Computed values

yttrium scandium indium nitride (YSc3InN5) (Cm) | PET-OMat-S+D3(BJ) (machine-learned potential) | volume per atom 12.2 Å^3/atom
gallium(III) antimonide (GaSb) (P4/mmm) | optB88-vdW (remark: doubtful) | average band velocity magnitude at E_F 8.376 10⁵ m/s
SiSn (Cm) | GGA-PBE | volume per atom 28.0 Å^3/atom
SbGa2AlN4 (Pm) | PET-OMAD-S (machine-learned potential) | formation energy -0.35 eV atom⁻¹
zinc cobalt carbide (ZnCo3C) (Pm-3m), spin polarization neglected | GGA-PBE | calculated band-gap energy 0.00 eV
Nb2CoGaS2 (Pm) | PET-OMat-S (machine-learned potential) | G_VRH 60.20 GPa | Hill Young's modulus E_H 157.4 GPa
IrO2 (P42/mnm) | SevenNet-l3i5 (machine-learned potential) | volume per atom 11.0 Å^3/atom; vs measured: volume 10.68 Å³/atom (diffraction)
hafnium zirconium oxide (Hf3ZrO8) (P-43m) | revPBE | average electron effective mass 1.12 mₑ
gallium aluminum antimonide (GaAlSb2) (R3m), -2.25% axial strain in the [0001] direction | PW91+SOC (remark: doubtful: the gap is so narrow that the bands may be crossed or inverted) | calculated minimum direct band gap 0.020 eV
Ga3PAs2 (P3m1) | AM05 | average electron effective mass 0.19 mₑ
TiNb3Ru4 (P4/mmm), -1.2% biaxial strain in the (001) plane | SevenNet-0 (machine-learned potential) | volume per atom 15.8 Å^3/atom
Ti8Si5Ge3 (P2/m), +4.5% (001) biaxial strain | PET-MAD-S 1.6 (machine-learned potential) | energy relative to the unstrained structure 26.26 meV/atom | mean in-plane stress σ_∥ (positive = tensile) 5.648 GPa
ZrRuN2 (R-3m) | GGA-PBE | volume per atom 10.7 Å^3/atom
calcium lead platinum oxide (CaPbPt3O8) (R3m) | MACE-MPA-0 (machine-learned potential) | formation energy -1.19 eV atom⁻¹
rock-salt germanium monotelluride | rVV10 (remark: doubtful) | calculated band-gap energy 0.56 eV; vs measured: GeTe (amorphous): optical gap 0.52 eV (298 K, photon energy where absorption coefficient is 100 cm-1)
intermetallic YNi2Al3 (P6/mmm), -3% (11-20) biaxial strain | GGA-PBEsol | volume per atom 14.9 Å^3/atom
Mg4S3Te (Pm) | r²SCAN (remark: doubtful) | m_h* (harmonic average over directions) 0.681 mₑ
hexagonal-diamond germanium (P63/mmc), -1% axial strain in the [11-20] direction | revPBE | lowest ω_opt(Γ) (< 0 if imaginary) 50.13 cm^-1
titanium orthosilicate (TiSiO4) (Cmmm), +1% (001) biaxial strain | GGA-PBE | energy relative to the unstrained structure 2.060 meV/atom | mean in-plane stress σ_∥ (positive = tensile) 3.852 GPa
Zn5S4Te (R3m) | PET-OMAD-S+D3(BJ) (machine-learned potential) | lowest ω_opt(Γ) (< 0 if imaginary) 31.75 cm^-1
indium aluminum arsenide (InAl3As4) (P-43m), +2.25% uniaxial deformation along [001], cell otherwise fixed | GGA-PBE | m_h* (harmonic average over directions) 0.170 mₑ | energy relative to the unstrained structure 3.580 meV/atom | tension-positive uniaxial stress 2.073 GPa
Sr2NiTeO6 (P4/mcc) | r²SCAN (remark: not the ground state; doubtful: it includes the strain energy of another functional's geometry) | formation energy -2.00 eV atom⁻¹
Ge8S3Se2Te3 (C2/m) | r²SCAN (remark: doubtful: the gap is so narrow that the bands may be inverted) | m_h* (harmonic average over directions) 0.037 mₑ
CoAsP (P21), -3.6% biaxial strain in the (001) plane | PET-OMat-S (machine-learned potential) | volume per atom 13.7 Å^3/atom